GeSe (germanium monoselenide), 2D form, both in-plane lattice constants changed by +3.2%
functional: DFT (PBE)
hole effective mass m_h* harmonically averaged over directions: 0.246 m0

AlGaSc2O6 (space group Cm, no. 8), ε = +1.5% along [100], all other strain components zero
functional: optB88-vdW
remark: doubtful
hole effective mass m_h* harmonically averaged over directions: 2.411 m0

GeSi2N4 (space group Pm, no. 6), +2.4% (001) biaxial strain
functional: DFT-LDA
hole effective mass m_h* harmonically averaged over directions: 1.043 m0

Al2Sc5N7 (space group R-3m, no. 166), ε = +2% along [0001], all other strain components zero
functional: DFT (PBE)
hole effective mass m_h* harmonically averaged over directions: 0.420 m0
E(ε) − E(0): 5.789 meV atom⁻¹
uniaxial tensile stress (negative in compression): 8.911 GPa

Sc2Ge2Te5 (space group P-3m1, no. 164), +3% (0001) biaxial strain, out-of-plane dimension fixed
functional: DFT-LDA
hole effective mass m_h* harmonically averaged over directions: 0.806 m0

β-Mn2V2O7 (space group C2/m), +3% uniaxial strain along [100]
functional: DFT (PBE)
hole effective mass m_h* harmonically averaged over directions: 0.926 m0
largest local magnetic moment (spin contribution): 4.270 μ_B
E(ε) − E(0): 1.627 meV atom⁻¹
uniaxial tensile stress (negative in compression): 1.285 GPa
observed: unstrained Mn2V2O7 (alpha, triclinic, P-1): ordered moment 5.19 μB (single crystal, for Mn, 4 K, single-crystal neutron diffraction refinement)

AsPSeTe2 (space group R3m)
functional: r²SCAN+rVV10
hole effective mass m_h* harmonically averaged over directions: 0.242 m0

ZrGeO4 (zirconium germanate) (space group Cmmm, no. 65)
functional: DFT (PBE)
hole effective mass m_h* harmonically averaged over directions: 1.769 m0
modulus of rigidity (Hill average): 102.3 GPa
Young's modulus (Voigt–Reuss–Hill average): 261.7 GPa
Poisson's ratio (Voigt–Reuss–Hill average): 0.280
longitudinal acoustic velocity (polycrystalline average): 7.800 km/s

ScInZn3O6 (space group R3m, no. 160), under uniaxial strain of +1% in the [11-20] direction
functional: DFT (r2SCAN)
hole effective mass m_h* harmonically averaged over directions: 1.316 m0
E(ε) − E(0): 0.502 meV atom⁻¹
uniaxial tensile stress (negative in compression): 1.312 GPa

NZP-type Ti4CaP6O24, under uniaxial strain of +2.25% in the [0001] direction
functional: PW91
remark: doubtful
hole effective mass m_h* harmonically averaged over directions: 5.545 m0

AlScYLaO6 (space group R3, no. 146), +0.8% (10-10) biaxial strain
functional: DFT (PBE)
remark: doubtful
hole effective mass m_h* harmonically averaged over directions: 1.754 m0

TiSnPb2O6 (space group Pmm2, no. 25)
functional: DFT (PBE)
remark: doubtful
hole effective mass m_h* harmonically averaged over directions: 0.694 m0

ZrTiO4 (space group P21/m), at 9 GPa
functional: GLLB-SC
remark: doubtful
hole effective mass m_h* harmonically averaged over directions: 1.395 m0

SnSi11 (space group C2, no. 5)
functional: DFT (PBE)
hole effective mass m_h* harmonically averaged over directions: 0.209 m0

SnSe (tin(II) selenide) (space group Cmcm, no. 63), under uniaxial strain of -0.5% in the [100] direction
functional: DFT (r2SCAN)
hole effective mass m_h* harmonically averaged over directions: 0.141 m0
observed: unstrained SnSe (orthorhombic, Pnma): hole mass 0.15 m_e (density-of-states)

ScGaB2N4 (space group P-42m)
functional: DFT (PBE)
hole effective mass m_h* harmonically averaged over directions: 1.266 m0

InCu7O4 (space group C2/m)
functional: LDA+U
remark: doubtful
hole effective mass m_h* harmonically averaged over directions: 1.445 m0

ScY2Ba4SbSe10 (space group Cm, no. 8)
functional: DFT (r2SCAN)
hole effective mass m_h* harmonically averaged over directions: 2.404 m0

HgPb3S3Se (space group Pm, no. 6)
functional: DFT (PBEsol)
remark: doubtful: the gap is so narrow that the bands may be inverted
hole effective mass m_h* harmonically averaged over directions: 0.297 m0

SnTi2Pb3O9 (space group P4/mmm, no. 123)
functional: optB88-vdW
remark: doubtful
hole effective mass m_h* harmonically averaged over directions: 0.517 m0

SiO2 (space group Cmcm)
functional: DFT (r2SCAN)
remark: doubtful
hole effective mass m_h* harmonically averaged over directions: 1.966 m0

Al2Ga2SiO8 (space group Cm, no. 8), +1.5% (001) biaxial strain
functional: DFT (PBEsol)
hole effective mass m_h* harmonically averaged over directions: 3.389 m0
E(ε) − E(0): 4.696 meV atom⁻¹
average in-plane stress (tensile positive): 5.306 GPa

WMo3S8 (space group Imm2, no. 44), +0.5% (010) biaxial strain
functional: PBE+D3(BJ)
hole effective mass m_h* harmonically averaged over directions: 0.676 m0
E(ε) − E(0): 0.658 meV atom⁻¹
average in-plane stress (tensile positive): 1.414 GPa

HfAl2PbO6 (space group R32, no. 155)
functional: r²SCAN+rVV10
hole effective mass m_h* harmonically averaged over directions: 1.261 m0

gamma-Zn3P2O8 (space group P21/c, no. 14), under uniaxial strain of -1% in the [010] direction
functional: DFT (PBEsol)
hole effective mass m_h* harmonically averaged over directions: 1.998 m0
E(ε) − E(0): 0.336 meV atom⁻¹
uniaxial tensile stress (negative in compression): -0.604 GPa

KBBF (Be2KBO3F2), -2.25% (0001) biaxial strain
functional: DFT (r2SCAN)
remark: doubtful
hole effective mass m_h* harmonically averaged over directions: 1.913 m0

W3MoO12 (space group I4mm), +1.6% uniaxial strain along [001], other dimensions held
functional: DFT (PBEsol)
remark: doubtful
hole effective mass m_h* harmonically averaged over directions: 1.639 m0

Ba2HfPbO6 (space group P4/mmm)
functional: AM05+U
remark: doubtful: the gap is so narrow that the bands may be inverted
hole effective mass m_h* harmonically averaged over directions: 1.401 m0

NbTaAg2O6 (space group R3, no. 146)
functional: DFT (PBE)
hole effective mass m_h* harmonically averaged over directions: 1.826 m0

Si2GeO6 (space group C222), +1.6% biaxial strain in the (001) plane, other dimensions held
functional: BLYP
remark: doubtful
hole effective mass m_h* harmonically averaged over directions: 2.829 m0

Y2GaN3 (space group P3m1, no. 156)
functional: DFT (PBE)
hole effective mass m_h* harmonically averaged over directions: 2.334 m0

SnGe3O8 (space group C2/m)
functional: optB86b-vdW+U
hole effective mass m_h* harmonically averaged over directions: 1.401 m0